DFT results

[PBEsol] Zn₂Hg₂S₃Se (P3m1, #156), in the unit cell of Cd₂Zn₂S₃Se (remark: without LO-TO splitting): top zone-centre optical mode = 333 cm-1
[r2SCAN] ZnMgO₂ (P3m1, #156), 5 GPa (remark: without LO-TO splitting): top zone-centre optical mode = 574 cm-1
[Tersoff (force field)] SiGe (P6̄m2, #187), +2.4% biaxial strain in (101̄0), no Poisson relaxation (remark: without LO-TO splitting): top zone-centre optical mode = 481 cm-1; vs experiment: Si0.5Ge0.5 (diamond-type random alloy, Fd-3m): highest zone-centre phonon = 490 cm⁻¹ (film, 300 K, Raman scattering)
[PBE] YKS₂ (R3̄m, #166), ε_biax = -3% in the (0001) plane (remark: without LO-TO splitting): top zone-centre optical mode = 279 cm-1
[MACE-MPA-0 (machine-learned potential)] Pd₃Ca₂Ba₂MgO₈ (P4/mmm, #123) (remark: without LO-TO splitting): top zone-centre optical mode = 761 cm-1
[PBE] InBN2 (P3m1) (remark: without LO-TO splitting): top zone-centre optical mode = 1121 cm-1
[MACE-MPA-0 (machine-learned potential)] Ti₃ZrSi₂Ge₂ (Pm, #6) (remark: without LO-TO splitting): top zone-centre optical mode = 391 cm-1
[optB88-vdW] HfSSe (P3m1, #156) (remark: without LO-TO splitting): top zone-centre optical mode = 291 cm-1